DFT results

PBEsol gives HfSnO₄ (space group R-3m, #166) (at 10 GPa) a volume of 10.4 Å3/atom.

PBEsol predicts that MgCu2-type CaAl₂ has a volume of 20.9 Å3/atom. In experiments on it, the volume is 21.49 Å³/atom (diffraction).

HSE06@PBE gives BAlNP (space group R3m, #160) (+2% biaxial strain in the (0001) plane, other dimensions held) a calculated minimum direct band gap of 2.416 eV.

PBE predicts that HoFeTl (space group Pnma, #62) has a formation energy per atom of 0.07 eV per atom.

PBE+D3(BJ) gives H₂TaNbSe₆ (space group R3, #146) a volume of 18.5 Å3/atom.

r²SCAN predicts that Li₄Mg₂PbSn (space group R-3m, #166) (-1.5% uniaxial strain along [0001]) has a density of states N(E) averaged over approximately EF ± 0.2 eV of 0.200 states/eV per atom, a strain energy per atom of 1.454 meV atom⁻¹ and a longitudinal stress in uniaxial tension (+) or compression (−) of -1.602 GPa.

SevenNet-l3i5 (machine-learned potential) predicts that GeHfO4 (space group Cmmm) (-0.8% uniaxial strain along [001]) has a strain energy per atom of 0.720 meV atom⁻¹ and a longitudinal stress in uniaxial tension (+) or compression (−) of -2.577 GPa.

LDA predicts that rock-salt boron nitride has a polycrystalline shear modulus in the Voigt-Reuss-Hill approximation of 358.5 GPa, an aggregate Young's modulus Y (VRH) of 835.5 GPa, an energy per atom referenced to the P-6m2 structure of 1644 meV atom⁻¹ and a Hill-averaged Poisson ratio of 0.165. Experiment gives BN (F-43m) a Poisson's ratio of 0.12 (single crystal, dense-aggregate value from single-crystal elastic constants). Experiment gives BN (cubic (c-BN), F-43m) a shear modulus of 405 GPa. Experiment gives BN (phase not stated) a Young's modulus of 85.91 GPa (ceramic, 296 K, hot-pressed, parallel orientation).

r²SCAN predicts that Li4NiHg2Sn (space group R3m) has a formation energy per atom of -0.34 eV per atom.

PBE gives TiNbN₂ (space group Imma, #74) a volume of 10.4 Å3/atom.

AM05 gives ThPd4Al8 (space group I4/mmm) a calculated electronic band gap of 0.00 eV.

revPBE predicts that Cr₃Si (trichromium silicide) (space group Fm-3m, #225) (+2% biaxial strain in the (110) plane) (remark: doubtful) has a density of states N(E) averaged over approximately EF ± 0.2 eV of 0.619 states/eV per atom, an average electron speed at the Fermi level of 2.565 10⁵ m/s, an electron spin polarization in an energy window around EF of -55.40 % and a maximum local spin moment of 1.415 Bohr magnetons.

PBEsol gives Ru₂Co₂PdNi₃ (space group Pmm2, #25) a formation energy per atom of 0.20 eV per atom.

r²SCAN gives L10 MnNi (space group P4/mmm, #123) (at 3 GPa) (remark: doubtful: the run may have ended in a false, metastable or unconverged electronic or spin state) a volume of 11.8 Å3/atom. Experimentally, MnNi (P4/mmm) at ambient pressure has a volume of 11.89 Å³/atom (diffraction).

PBEsol predicts that CdHgZr₂S₆ (space group R32, #155) (-1.6% biaxial strain in the (0001) plane) has an electron effective mass of 0.39 m_e.

PBE predicts that Cr₂HfZrN₄ (space group P2/m, #10) (on the lattice of Cr2HfTiN4) has an average nearest-neighbor distance ⟨dNN⟩ of 2.104 Å and a mean Zr-site bond distance (CN = 6) of 2.207 Å.

PBE gives WTiO₄ (space group Cmmm, #65) (-1.5% biaxial strain in the (100) plane) a longest O–X distance (X = first-shell neighbor) of 2.016 Å and a strain component in the direction normal to (100) of 0.562 %.

r²SCAN gives GaB2As3 (space group P3m1) (on the lattice of AlB2As3) a polycrystalline shear modulus in the Voigt-Reuss-Hill approximation of 84.17 GPa, an aggregate Young's modulus Y (VRH) of 198.7 GPa, an elastic tensor component C11 of 217.2 GPa, an elastic tensor component C12 of 42.84 GPa and an elastic tensor component C13 of 37.78 GPa.

HSE06 gives Pb₂HfTiO₆ (space group I4/m, #87) (-0.8% biaxial strain in the (001) plane) a calculated minimum direct band gap of 3.577 eV.

GW (G₀W₀@PBEsol) predicts that CaCdZnSe₃ (space group P3m1, #156) has a calculated electronic band gap of 1.74 eV.

PBE predicts that SnGeSi₂O₈ (space group Cmm2, #35) (-2% uniaxial strain along [100]) has a volume of 9.4 Å3/atom.

PBEsol predicts that K2SnGeBr6 (space group Pm) has a formation energy per atom of -1.24 eV per atom.

PW91 predicts that Ga₂Al₂GeO₈ (space group C2/m, #12) (at 1.5 GPa) has a calculated minimum direct band gap of 3.200 eV.

HSE06 predicts that GeSb₂S₄ (space group R3m, #160) (+4.5% uniaxial strain along [11-20]) (remark: doubtful: the gap is so narrow that the bands may be crossed or inverted) has a calculated electronic band gap of 0.11 eV.